Experimentally, MgSiN2 (Pna21) has a density of 3.14 g/cm³ (ceramic, 300 K) and a = 5.282, b = 6.459, c = 4.986 Å (293 K, powder XRD, on the paper's own axes). Within DFT-PBEsol, orthorhombic magnesium silicon nitride (Pna2₁) is found to have a mass density of 3.132 g/cm^3, a mean NN distance of 1.827 Å, an a-axis lattice constant of 5.277 Å, a b-axis length of 6.470 Å, a lattice parameter c of 4.994 Å and a mean bond length at the Mg site for 4-fold coordination of 2.092 Å.
Zn2HfO4 (Fd-3m) was studied in DFT-PBEsol, where its mass density equals 7.666 g/cm^3, its mean NN distance equals 2.003 Å, its a-axis lattice constant equals 8.648 Å and its mean bond length at the Hf site for 4-fold coordination equals 1.958 Å.